Within PBE, HfNF(001) surface in No. 2 (5.3 Å thick film) is found to have a theoretical band gap of 2.19 eV.
The (111) surface of PdPt3 in Pm-3m (11.4 Å film) was studied in LDA (VWN), where its theoretical band gap equals 0.00 eV.
The (010) surface of YTlGe in Cmcm (15.5 Å film) was studied in PBE, where its theoretical band gap equals 0.00 eV.
In the lab, bulk HfO2 (phase not stated) shows a band gap of 6.0 eV. Within HSE06@PBE, rutile hafnia(100) surface (4.9 Å thick film) is found to have a theoretical band gap of 5.90 eV.
Within LDA, a nanosheet of Sc2Ge2S5 in No. 164 (1-layer-thick film) is found to have a theoretical band gap of 0.99 eV.
Within HSE06, hexagonal-diamond germanium(11-20) surface (H-passivated thin film, t = 12.0 Å) is found to have a theoretical band gap of 1.48 eV.
CsRbSe3 in Cmc21 was studied in HSE06@PBE, where its theoretical band gap equals 1.32 eV.
Within PBEsol, CdHg2Te3(11-20) surface in No. 156 (4.6 Å thick film) is found to have a theoretical band gap of 1.49 eV.
Measurements on ZnGeN2 (Pna21) find a band gap of 3.2 eV (powder, diffuse reflectance at room temperature). Within AM05, orthorhombic zinc germanium nitride is found to have a theoretical band gap of 1.65 eV.
Experiment gives bulk Si (Fd-3m) a band gap of 1.1 eV (bulk). Within rev-vdW-DF2, diamond cubic silicon(110) surface in No. 227 (H-passivated thin film, t = 13.6 Å) is found to have a theoretical band gap of 1.02 eV.
Hg6SeTe5 in No. 8 was studied in PBE+D3, where its theoretical band gap equals 0.00 eV.
Li4CdP2(11-20) surface in No. 166 (8.7 Å thick film) was studied in HSE06@PBE, where its theoretical band gap equals 1.63 eV.
Within LDA, Pb4Si4C5Ge3 in No. 6 is found to have a theoretical band gap of 0.00 eV.
zinc-blende tin carbide(110) surface in No. 216 (H-passivated thin film, t = 7.2 Å) was studied in WC, where its theoretical band gap equals 2.16 eV.
When MoAs2 (C2/m) is measured, the band gap is 0 eV (a metal, no gap). MoAs2 in C2/m was studied in LAK, where its theoretical band gap equals 0.00 eV.
Within r2SCAN, Ti2NbCN2(010) surface in No. 44 (8.6 Å thick film) is found to have a theoretical band gap of 0.00 eV.
Within optB86b-vdW, a nanosheet of ordered W0.5Mo0.5Te2 in No. 31 (number of layers: 2) is found to have a theoretical band gap of 0.00 eV.
Measurements on bulk LaSbOSe2 (P4/nmm) find a band gap of 1.0 eV (powder, diffuse reflectance). LaSbOSe2(100) surface in No. 129 (8.1 Å thick film) was studied in LAK, where its theoretical band gap equals 1.14 eV.
Experiment gives bulk Si3N4 (amorphous) a band gap of 5.0 eV (stoichiometric). Within SCAN, β-silicon nitride(0001) surface in No. 176 (7.3 Å thick film) is found to have a theoretical band gap of 2.21 eV.
Experiment gives bulk SnS2 (4-layer polytype, P63mc) a band gap of 2.22 eV (optical absorption). A sheet of 4H-SnS2 in P63mc (2 layers) was studied in PBE0@PBE, where its theoretical band gap equals 2.94 eV.
Cd2SeSO8 in No. 38 was studied in PBE, where its theoretical band gap equals 2.08 eV.
Within HSE06@PBE, the (110) surface of LiAgCl2 in P4/mmm (10.7 Å film) is found to have a theoretical band gap of 2.97 eV.
Experiment gives CdTiO3 (R-3) a band gap of 4.03 eV (film, 174.85 nm, UV-Vis transmission). ilmenite cadmium titanium oxide in No. 148 was studied in HSE06+D3(BJ)-ATM, where its theoretical band gap equals 4.69 eV.
Experimentally, GaAs0.5P0.5 (alloy, F-43m) has a band gap of 2.05 eV. CuAu-ordered GaAs0.5P0.5 was studied in HSE06@PBE, where its theoretical band gap equals 1.57 eV.